Computed values

At the HSE06@PBE level, a sheet of GaTe shows a calculated smallest direct gap of 2.287 eV. Experiment gives La2O2Te (I4/mmm) a = 4.119, c = 13.085 Å (powder X-ray diffraction). According to DFT-PBE, La2O2Te (I4/mmm) has a cell length a of 4.136 Å, a c of 13.20 Å, a density of 6.436 g/cm3 and an average nearest-neighbor distance of 2.632 Å. At the LAK level, Sc3GaAl2N6 (Amm2) ((100) plane strained biaxially by +1.2%) shows a calculated smallest direct gap of 2.321 eV. At the r2SCAN+rVV10 level, cubic AlLaO3 (Pm-3m) shows an electron effective mass m* of 0.54 m₀.